Computed values

* Pb$_{3}$SiO$_{5}$ in P2$_{1}$, #4: hybrid DFT (HSE06) calculated bandgap energy 3.14 eV
* VO(SO$_{4}$) in P4/nmm, #129: hybrid DFT (HSE06) calculated bandgap energy 3.66 eV
* anti-Ruddlesden–Popper Ca$_{4}$Bi$_{2}$O: DD-RSH-CAM with spin-orbit coupling calculated bandgap energy 1.01 eV
* ZnAlAsS in R3m, #160: DD-r²SCANH with spin-orbit coupling calculated bandgap energy 2.54 eV
* PdZr$_{7}$Ge$_{8}$O$_{32}$ in C2, #5: hybrid DFT (HSE06) calculated bandgap energy 2.43 eV
* YNi$_{6}$Ge$_{4}$ in P$\bar{6}$m2, #187: DFT (r2SCAN) calculated bandgap energy 0.00 eV
* Zn$_{26}$GeS$_{27}$ in F$\bar{4}$3m, #216: r²SCANh calculated bandgap energy 1.88 eV
* Cs$_{2}$LiNbO$_{4}$ in Cmc2$_{1}$, #36: hybrid DFT (HSE06) calculated bandgap energy 5.81 eV
* TiSn$_{2}$O$_{6}$ in P4$_{2}$/mnm, #136: hybrid DFT (HSE06) calculated bandgap energy 3.54 eV
* TiCu$_{3}$Al$_{2}$ in P6$_{3}$/mmc, #194: DFT (r2SCAN) calculated bandgap energy 0.00 eV
* GaAl2N3 in Cm: DD-RSH-CAM with spin-orbit coupling calculated bandgap energy 5.41 eV [experiment: GaAl2N3 (alloy, P63mc): band gap 4.87 eV (film, optical transmittance and reflectance)]
* VO(AsO$_{4}$) in P2$_{1}$/c, #14: hybrid DFT (HSE06) calculated bandgap energy 3.99 eV